DFT results

| Formula | Symmetry | System | Method | Remark | Result | experiment |
|---|---|---|---|---|---|---|
| scandium cobalt carbide (Sc3CoC4) | Immm | (100) face, d_slab = 5.1 Å | DFT-PBEsol | - | E_vac − EF 3.92 eV | - |
| B4 MgO | - | indium substituting for magnesium, 1 out of 18 | DFT-PBEsol | - | substitution energy E_sub 3.93 eV | - |
| MgSiN2 | R-3m | gold substituting for magnesium, 1 out of 7 | DFT (LDA) | doubtful: it includes the strain energy of another functional's geometry | substitution energy E_sub 7.08 eV | - |
| Fe-Ni-Zn-Al compound FeNi3ZnAl3 | P4mm | - | SevenNet-0 (machine-learned potential) | - | frequency of the lowest Γ-point optical mode (negative values denote imaginary frequencies) 89.57 1/cm | - |
| niobium ruthenium oxide (NbRuO4) | P2_1/c | - | DFT-PBE | - | mass density 6.889 g/cm³; mean NN distance 2.033 Å; lattice parameter along the a axis 4.990 Å; b lattice parameter 4.982 Å; lattice parameter c 5.003 Å; interaxial angle β in the conventional cell 90.26 degrees | - |
| GeSi3 | Pmm2 | neutral interstitial silicon, biaxial ε∥ = +1% in (100) ({110} in cubic indices), 32 atoms/cell, Si-rich chemical potentials | DFT-PBEsol | - | ΔEf 3.30 eV | - |
| (100)-oriented Ti2GeSi3 surface | C2 | d_slab = 8.4 Å | RPBE | doubtful: it includes the strain energy of another functional's geometry | γ_surf 1.59 J/m^2 | - |
| InBP2 | P3m1 | (11-20) surface, 7.3 Å film | DFT-PBEsol | - | electron affinity 4.40 eV | - |
| Sb4SSe2Te3 | - | neutral tellurium-on-selenium antisite defect (6-fold site) in a sheet, cell size N_atoms = 20 | HSE06@PBE | doubtful | ionization potential (IP) 4.89 eV | - |
| rhombohedral Sb | R-3m | - | PW91+SOC | doubtful | N(E) within ~0.2 eV of EF 0.071 states/eV per atom | - |
| YCrO4 | I41/a | (001) surface, 8.4 Å film | DFT-PBEsol | - | calculated energy gap 0.00 eV | - |
| molybdenum germanide (MoGe) | P6/mmm | (10-10) face, d_slab = 10.9 Å | DFT (LDA) | - | N(E) within ~0.2 eV of EF 0.619 states/eV per atom | - |
| Ru | - | - | DFT (LDA) | - | lattice parameter along the a axis 2.676 Å; lattice parameter c 4.220 Å; mass density 12.82 g/cm³; mean NN distance 2.615 Å; shortest interatomic distance 2.615 Å | a = 2.706, c = 4.281 Å (single crystal, 293 K, X-ray diffraction), density = 12.36 g/cm³ (298 K, X-ray) |
| LaOH | P4/nmm | nitrogen substituting for oxygen, 12.5% N substitution | PBE0 | - | calculated energy gap between occupied and unoccupied states 2.022 eV; net spin magnetic moment per cell 1 μ_B; highest spin magnetic moment among all atomic sites 0.532 μ_B | - |
| zirconium osmium phosphide (ZrOsP) | P-62m | - | DFT-r2SCAN | - | lattice parameter along the a axis 6.431 Å; lattice parameter c 3.860 Å | a = 6.46, c = 3.842 Å (powder X-ray diffraction) |
| WRe | - | (010) film, about 9 Å thick ({110} on the underlying cubic axes), with Ru for the outermost Re | rSCAN | - | E_vac − EF 5.09 eV | - |